{"formula": "MgLa2CoCd", "sg": "No. 123", "xc": "PET-OMat-S (machine-learned potential)", "cell volume per atom [Å³ per atom]": 28.1}
{"formula": "rock salt lead selenide", "experiment": "volume 28.67 Å³/atom (298 K, diffraction)", "xc": "r²SCAN+rVV10", "cell volume per atom [Å³ per atom]": 28.9}
{"formula": "rubidium fluoride (RbF)", "sg": "No. 63", "experiment": "RbF (Fm-3m): volume 22.43 Å³/atom (diffraction)", "xc": "rev-vdW-DF2", "cell volume per atom [Å³ per atom]": 21.1}
{"formula": "Ta2SnMoS6Se2", "sg": "No. 6", "case": "SL with (m, n) = (1, 1)", "xc": "r²SCAN+rVV10", "cell volume per atom [Å³ per atom]": 21.0}
{"formula": "Cu6TiIn", "sg": "No. 11", "case": "SL with (m, n) = (2, 2)", "xc": "HSE06 hybrid DFT", "cell volume per atom [Å³ per atom]": 13.6}
{"formula": "B27 titanium monosilicide", "xc": "MACE-MPA-0 (machine-learned potential)", "cell volume per atom [Å³ per atom]": 14.7}
{"formula": "LaAg2Al2", "sg": "No. 139", "xc": "r2SCAN meta-GGA", "cell volume per atom [Å³ per atom]": 21.5}
{"formula": "GdDyH6", "sg": "No. 187", "case": "SL with (m, n) = (1, 1)", "xc": "OFR2", "cell volume per atom [Å³ per atom]": 9.6}
{"formula": "Sc4BC", "sg": "No. 74", "case": "SL with (m, n) = (1, 1)", "xc": "DFT (PBEsol)", "cell volume per atom [Å³ per atom]": 18.3}
{"formula": "Sr2FeCuO4", "sg": "C2/m", "case": "2 + 2 superlattice", "xc": "r2SCAN meta-GGA", "remark": "not the ground state", "cell volume per atom [Å³ per atom]": 15.0}
{"formula": "ScAgCuIn", "sg": "No. 216", "xc": "HSE12", "cell volume per atom [Å³ per atom]": 17.9}
{"formula": "YBiO3", "sg": "No. 164", "case": "SL with (m, n) = (2, 2)", "xc": "DFT (PBEsol)", "cell volume per atom [Å³ per atom]": 14.2}